Computed values

β-Ge3N4 [P63/m], (0001) surface, 7.7 Å film by PBE+D3(BJ) -> computed minimum direct band gap 0.879 eV
gallium antimonide (GaSb), (110) facet, t_film = 8.6 Å by PBE0@PBE -> computed minimum direct band gap 2.331 eV; vs lab value: bulk GaSb (sphalerite, F-43m): band gap 0.72 eV
ZnSe, (110) film, about 12 Å thick, with Te for the outermost Se by HSE06@PBE -> computed minimum direct band gap 2.270 eV
MoSeTe [R3m] by LDA -> computed minimum direct band gap 1.276 eV
KMgSb (100) surface [P4/nmm, tetragonal], t_film = 9.7 Å by HSE06@PBE -> computed minimum direct band gap 1.513 eV
ordered Cd0.5Zn0.5O [P3m1, trigonal] by PBEsol0 -> computed minimum direct band gap 2.081 eV
SnS2 [I-42d], (110) surface, 11.7 Å film by WC -> computed minimum direct band gap 1.350 eV; vs lab value: bulk SnS2 (CdI2 type, P-3m1): smallest direct gap 2.88 eV (single crystal, forbidden direct transitions, optical absorption)
ordered GeSe0.5Te0.5 [P21/m, monoclinic], ultrathin sheet, 1L by HSE06@PBE -> computed minimum direct band gap 0.957 eV
Ga3AsSb2 (100) surface [Imm2, orthorhombic], t_film = 8.6 Å by HSE03 -> computed minimum direct band gap 1.409 eV
antimony trisulfide (Sb2S3) [Pnma, orthorhombic] by LDA -> computed minimum direct band gap 1.058 eV; vs lab value: smallest direct gap 1.72 eV (single crystal, direct, optical absorption)
corundum-type indium oxide (0001) surface [R-3c, rhombohedral], t_film = 12.1 Å by PBEsol -> computed minimum direct band gap 1.294 eV; vs lab value: bulk In2O3 (Ia-3): optical gap 3.7 eV
monoclinic InSe [C2/m] by PBE+D3 -> computed minimum direct band gap 1.014 eV; vs lab value: InSe (hexagonal layered): smallest direct gap 1.4 eV
cuprite (cuprous oxide) by LDA+U -> computed minimum direct band gap 0.767 eV; vs lab value: band gap 2.17 eV
silica (SiO2), (0001) thin film, ca. 13 Å thick, outermost oxygen exchanged for sulfur by HSE06@PBE -> computed minimum direct band gap 4.290 eV
ordered Mg0.5Hg0.5Te (11-20) surface [R3m, rhombohedral], t_film = 9.2 Å by rVV10 -> computed minimum direct band gap 1.203 eV
GaAl2P3 (11-20) surface [P3m1, trigonal], t_film = 3.9 Å by HSE06@PBE -> computed minimum direct band gap 3.031 eV
barium telluride (BaTe), (110) thin film, ca. 10 Å thick, outermost barium exchanged for lead by PBE0@PBE -> computed minimum direct band gap 2.002 eV
Na3Ag2F5 [Immm], (010) surface, 4.9 Å film by HSE06@PBE -> computed minimum direct band gap 3.664 eV
Li2IrReO6 (11-20) surface [R-3, rhombohedral], t_film = 5.1 Å by PBE -> computed minimum direct band gap 0.422 eV
monoclinic sodium hydroxide (010) surface [P21/m, monoclinic], t_film = 11.8 Å by PBEsol -> computed minimum direct band gap 2.671 eV
anatase HfO2 [I41/amd], (001) surface, 5.2 Å film by PBEsol (remark: doubtful) -> computed minimum direct band gap 3.976 eV; vs lab value: bulk HfO2 (monoclinic, P21/c): smallest direct gap 5.61 eV (powder, 300 K, diffuse reflectance)
H4SnN2F2 [C2/m], sheet, 2 layers by HSE06@PBE -> computed minimum direct band gap 4.840 eV
chalcopyrite cadmium tin phosphide (110) surface [I-42d, tetragonal], t_film = 4.2 Å by GLLB-SC -> computed minimum direct band gap 2.598 eV; vs lab value: bulk CdSnP2 (chalcopyrite, I-42d): band gap 1.17 eV (298 K, direct)
As2Te3 [C2/m], sheet, 1 layer by LDA -> computed minimum direct band gap 0.877 eV; vs lab value: bulk As2Te3 (C2/m): band gap 1.0 eV (298 K)
ordered Ge0.4Si0.6 (001) surface [C2/m, monoclinic], H-terminated 10.6 Å slab by PBEsol -> computed minimum direct band gap 0.991 eV
ordered HfSe0.75S1.25 [Cm, monoclinic], ultrathin sheet, 1L by HSE06@PBE -> computed minimum direct band gap 1.570 eV
ordered MoS1.5Se0.5 [C2/m, monoclinic], ultrathin sheet, layer count 2 by LDA -> computed minimum direct band gap 1.521 eV
copper indium telluride (CuInTe2) [P-4m2, tetragonal], ultrathin sheet, layer count 5 by r2SCAN+D3(BJ) -> computed minimum direct band gap 0.422 eV; vs lab value: bulk CuInTe2 (I-42d): band gap 1.06 eV
B1 lead sulfide by PBE -> computed minimum direct band gap 0.497 eV; vs lab value: smallest direct gap 0.41 eV (rocksalt, 300 K, direct)
CsBiF6 [R-3], (11-20) surface, 12.4 Å film by HSE06@PBE -> computed minimum direct band gap 5.015 eV
ordered TlCl0.5I0.5 [Amm2, orthorhombic], ultrathin sheet, 1L by HSE06@PBE -> computed minimum direct band gap 2.719 eV
germanium disulfide (GeS2) [P42/nmc, tetragonal], ultrathin sheet, layer count 2 by PBE+D3(BJ) -> computed minimum direct band gap 1.510 eV